Computed values

Calculations on SnMnZnCuSe4 (I-4) with r2SCAN+rVV10 yield a first-order pressure coefficient of the electronic gap of 30.0 meV/GPa, a calculated volumetric deformation potential of the energy gap of -1.59 eV, a calculated volume deformation potential of the minimum direct band gap of -1.19 eV, a relative change in magnetic moment per unit volumetric strain, (dM/M)/(dV/V) of 0.15 and an incompressibility K of 53.0 GPa. With r2SCAN+rVV10, we obtain for C24H22Cl2N4O6 (P-1) a first-order pressure coefficient of the electronic gap of -56.4 meV/GPa, a calculated volumetric deformation potential of the energy gap of 0.91 eV, a calculated volume deformation potential of the minimum direct band gap of 0.87 eV and an incompressibility K of 16.2 GPa. Calculations on Pb3Mg3TeO14P2 (P321) with r²SCAN yield a first-order pressure coefficient of the electronic gap of 4.1 meV/GPa, a calculated volumetric deformation potential of the energy gap of -0.32 eV, a calculated volume deformation potential of the minimum direct band gap of -1.48 eV and an incompressibility K of 77.7 GPa. With r²SCAN, we obtain for cubic perovskite CaCsF3 (Pm-3m) a first-order pressure coefficient of the electronic gap of 129 meV/GPa, a calculated volumetric deformation potential of the energy gap of -7.08 eV, a calculated volume deformation potential of the minimum direct band gap of -6.36 eV and an incompressibility K of 55.0 GPa. When it is measured, the bulk modulus is 50.9 GPa (from measured elastic constants). Calculations on SnBa2As2 (P2_1/c) with r2SCAN+rVV10 yield a first-order pressure coefficient of the electronic gap of -8.3 meV/GPa, a calculated volumetric deformation potential of the energy gap of 0.30 eV, a calculated volume deformation potential of the minimum direct band gap of 0.42 eV and an incompressibility K of 36.4 GPa. With r2SCAN+rVV10, we obtain for C10H15N3O4 (Pc) a first-order pressure coefficient of the electronic gap of -121 meV/GPa, a calculated volumetric deformation potential of the energy gap of 1.64 eV, a calculated volume deformation potential of the minimum direct band gap of 1.13 eV and an incompressibility K of 13.6 GPa. With r2SCAN+rVV10, we obtain for Mg2Sr2Sb3 (C2/m) a first-order pressure coefficient of the electronic gap of -5.1 meV/GPa, a calculated volumetric deformation potential of the energy gap of 0.20 eV, a calculated volume deformation potential of the minimum direct band gap of 0.28 eV and an incompressibility K of 39.9 GPa. Calculations on Cu2O (Cmcm) with r²SCAN yield a first-order pressure coefficient of the electronic gap of 1.1 meV/GPa, a calculated volumetric deformation potential of the energy gap of -0.07 eV and an incompressibility K of 62.7 GPa. In the lab, Cu2O (cuprite, simple cubic, Pn-3m) shows a bulk modulus of 112 GPa (quoted earlier experiment).